Simulation summary

We ran r2SCAN+rVV10 on Ir$_3$BSb (C2, no. 5) and found that its magnetic moment is 0.00 μB per atom.
We ran DFT (r2SCAN) on NbV2Ga (Fm-3m) and found that its shear modulus is 77 GPa and its Young's modulus is 196 GPa.
When L12 Ni$_3$Pd (Pm$\bar{3}$m, no. 221) is calculated with DFT-PBEsol, the magnetic moment is 0.58 μB per atom. In the lab, Ni0.75Pd0.25 (alloy, Fm-3m) shows a saturation moment per atom of 0.59 μB.
When a (001)-oriented Cu$_2$MgSnS$_4$ surface (I$\bar{4}$2m, no. 121) is calculated with r2SCAN+rVV10, the ionization energy is 5.16 eV.
When NiAlO$_2$ (P2$_1$/m, no. 11) is calculated with r2SCAN+U, the magnetic moment is 0.00 μB per atom.
We ran DFT (r2SCAN) on Sc$_3$Fe$_2$RuGa$_9$ (P4/mmm, no. 123) and found that its formation energy is -0.47 eV per atom.
We ran r2SCAN+U on YCrNbO$_6$ (P4/nmm, no. 129) (remark: the magnetic order is undecided) and found that its largest atomic moment is 1.52 μB, its magnetisation is 0.19 T, its size of the spin polarisation at Fermi level is 60 % and its lead of parallel spins over the best other order is 0.0 meV per magnetic atom.
We ran r2SCANh on Ba$_2$Sr$_4$V$_3$W$_3$O$_{18}$ (R$\bar{3}$, no. 148) (remark: the magnetic order is undecided) and found that its largest atomic moment is 1.93 μB and its magnetisation is 0.00 T.
We ran r2SCAN+rVV10 on a (301)-oriented CsNa$_2$SbSe$_4$ surface (I$\bar{4}$2m, no. 121) (remark: perhaps lowered by a distortion) and found that its surface energy is 0.35 J/m².
We ran DFT (r2SCAN) on Co$_7$Ge$_2$ (Im$\bar{3}$m, no. 229) and found that its magnetic moment is 1.28 μB per atom.
When a (118)-oriented Mo$_3$Cr surface (P4/nmm, no. 129) is calculated with DFT (r2SCAN), the surface energy is 2.99 J/m².
When Tb$_2$Tc$_2$O$_7$ (Fd$\bar{3}$m, no. 227) is calculated with DFT (r2SCAN) (remark: 4f moments left out), the largest atomic moment is 1.70 μB, the magnetisation is 0.00 T and the lead of parallel spins over the best other order is -51 meV per magnetic atom.
We ran DFT (r2SCAN) on Ni$_4$Pd$_4$Te (I4/mmm, no. 139) and found that its largest atomic moment is 0.83 μB, its magnetisation is 0.30 T, its size of the spin polarisation at Fermi level is 44 % and its lead of parallel spins over the best other order is 9 meV per magnetic atom.
When SrTcO3 (C2/m) is calculated with hybrid DFT (HSE06), the calculated band gap is 1.58 eV.
We ran DFT (r2SCAN) on In$_2$MoO$_6$ (P4$_1$, no. 76) and found that its magnetic moment is 0.00 μB per atom.
We ran DFT (r2SCAN) on Ir$_2$Au$_3$ (R$\bar{3}$m, no. 166) and found that its volume is 16.2 Å³ per atom.